Calculated properties

r2SCAN+rVV10, averaged at 300 K gives TlNaSb₂S₄ (C2, monoclinic) an average hole effective mass of 0.39 m₀.

rev-vdW-DF2 gives CaSnGe4Te6 (Cm) an average volume per atom of 29.5 Å^3/atom.

r2SCAN+rVV10 gives NaScI3 (P-6c2) a ΔHf of -1.31 eV/atom.

r2SCAN gives Dy₃Al₃O₁₁C (P6₃/mcm, hexagonal) (no spin) a mass per unit volume of 6.54 g/cm^3.

r2SCAN+rVV10 gives AuGe2SbTe4 (Cmmm) a current spin polarization (I_maj − I_min)/(I_maj + I_min) of 0.0 %.

r2SCAN gives Na3Li2ReO6 (C2/m) a VB1–VB2 splitting at the VBM of 0.22 eV, a smallest splitting between the lowest and next conduction bands near the conduction band minimum of 0.15 eV, a closest approach in energy of the top valence band to the next lower band around the VBM of 0.08 eV, a splitting between the spin-up and spin-down conduction band minima of 0.00 eV, a splitting between the spin-up and spin-down valence band maxima of 0.00 eV and an average effective mass of the heavier carrier of 4.56 m₀.

r2SCAN gives Bi₂CdSr (I4/mmm, tetragonal) a net spin moment of 0.00 μB per atom.

r2SCAN gives BeTiB (P6₃/mmc, hexagonal) (no spin) a ΔHf of -0.59 eV/atom.

HSE06 gives Zr₂Ba₃Se₃S₄ (I4/mmm, tetragonal) a computed band gap of 1.11 eV.

RPBE against the same mixture predicts that BaCu (P63/mmc) (compare: mixture) has an energy above the competing-phase mixture (RPBE) of -56 meV atom⁻¹.

LDA gives AlNaCs₂Cl₆ (Fm3̄m, cubic) a TD-DFT reflectivity R at λ = 58.4 nm of 12.1 %, a TD-DFT reflectivity R at λ = 30.4 nm of 0.35 %, a TD-DFT optical penetration depth δp at λ = 58.4 nm of 10.8 nm, a TD-DFT optical penetration depth δp at λ = 30.4 nm of 122.3 nm and an optical penetration depth at 30.4 nm divided by that at 58.4 nm of 11.3.

anisotropic Eliashberg theory in r2SCAN gives InLi₃ (Fm3̄m, cubic) a Tc within anisotropic Migdal-Eliashberg theory at the r2SCAN level of 1.3 K.

HSE06 predicts that 2H-molybdenum(IV) selenide (P6₃/mmc, hexagonal) has a computed minimum vertical gap between the valence and conduction bands of 1.82 eV. Experimentally, it has a smallest direct gap of 1.47 eV (single crystal, optical absorption).

r2SCAN predicts that CaYO₄B (Pnma, orthorhombic) has an average volume per atom of 12.8 Å^3/atom.

a learned potential, harmonic, on a structure that the potential relaxed and DFT didn't gives AlNaSi₃O₈ (P3, trigonal) (element: Na) a lowest Γ-point optical phonon frequency from a machine-learned potential (negative if imaginary) of 92 1/cm, a maximum phonon frequency at Γ from a machine-learned interatomic potential (no NAC) of 1250 1/cm, a lowest vibrational wavenumber among modes that double the unit cell (machine-learned force field, negative when imaginary) of -25 1/cm, a largest imaginary phonon frequency from a machine-learning potential (given as negative, 0 if none) of -25 1/cm and a maximum phonon frequency (machine-learning potential) of 1330 1/cm.

r2SCAN+rVV10 gives CaInI3 (Cmcm) a mass per unit volume of 4.59 g/cm^3, a ΔE vs. competing phases of 15 meV atom⁻¹ and a cohesion energy of 3.15 eV/atom.